DFT results

formula; symmetry; case; method; remark; result; lab value
TiP2O6F2; P-3m1, #164; biaxial ε_∥ = +0.75%, (0001) plane; SevenNet-l3i5+D3(BJ) (machine-learned potential); -; min. optical phonon freq. at Γ (imag. as negative) 30.18 cm⁻¹; -
HfTiSe2Te2; P3m1, #156; biaxial ε_∥ = +2%, (0001) plane; r2SCAN+rVV10; -; strain component in the direction normal to (0001) -1.288 %; -
CsCu2BiCl6; R-3; at 1 GPa; PBEsol; -; "ε_∞ (isotropic average) 3.736; static refractive index n(0) averaged over directions 1.933; optical anisotropy Δn (n_e − n_o) -0.348"; -
SrCaNCl; P-3m1, #164; -; r2SCAN; -; "ρ_calc 3.510 g/cm3; ⟨d_NN⟩ 2.637 Å; cell parameter a 3.756 Å; lattice constant c 13.72 Å; ⟨d⟩ from the Cl site to its 6 NNs 3.050 Å"; -
LaRu2Al2B; P4/mmm, #123; -; HSE06; -; mean atomic volume 17 Å^3/atom; volume = 16.73 Å³/atom (295 K, diffraction)
Bi2ZrO5; Cmc2_1, #36; -; DD-RSH-CAM; -; calculated E_gap 4.6 eV; -
perovskite BiInO3; Pna2_1, #33; (010) biaxial strain, ε_∥ = +1.5%, ε_⊥ = 0; PBEsol; -; calculated E_gap 2.8 eV; -
wurtzite BP; P6_3mc, #186; -1.2% strain applied along the [0001] axis; SOGGA11; -; mean atomic volume 11 Å^3/atom; unstrained BP (F-43m): volume = 11.77 Å³/atom (diffraction)
3C-AlN; -; -1.5% strain applied along the [111] axis; sX-LDA; -; calculated E_gap 4.2 eV; unstrained AlN (zincblende, F-43m): band gap = 5.34 eV
CaPd2Sn; R-3m, #166; -; r2SCAN; -; min. optical phonon freq. at Γ (imag. as negative) 75.01 cm⁻¹; -
CoPt3; C2/m, #12; biaxial ε_∥ = +2.4%, (001) plane; PBEsol; -; "near-Fermi-level density of states (DOS, window half-width ≈ 0.2 eV) 1.202 states/eV per atom; ⟨v_F⟩ 3.255 10⁵ m/s; spin polarization near the Fermi level -31.85 %; largest single-site spin moment (m_max) 2.056 Bohr magnetons; energy relative to the unstrained structure 18.67 meV atom⁻¹; average in-plane normal stress (+ tensile, − compressive) 8.322 GPa"; unstrained CoPt3 (Pm-3m): ordered moment = 1.64 μB (for Co, polarized neutron diffraction)
RhCu2Zn3; P4/mmm; -; PBEsol; without LO-TO splitting; highest optical phonon frequency at Γ 228 cm⁻¹; -